Simulation summary

crystal  space group  functional  C44 [GPa]  ν_VRH  longitudinal sound velocity vl (polycrystalline) [km s⁻¹]  transverse wave speed cT in a polycrystalline solid [km s⁻¹]  elastic Debye temperature θD [K]  expt.
cobalt metal  R-3m  EAM (force field)  60.62  0.344  5.555  2.712  406.1  Co (P63/mmc): longitudinal speed of sound = 5.73 km/s (298 K), transverse speed of sound = 3.04 km/s (polycrystal), Debye temperature = 385 K (moderate-temperature value); Co (fcc + hcp): Poisson's ratio = 0.32 (polycrystal, cast, mixed 33% fcc and 67% hcp)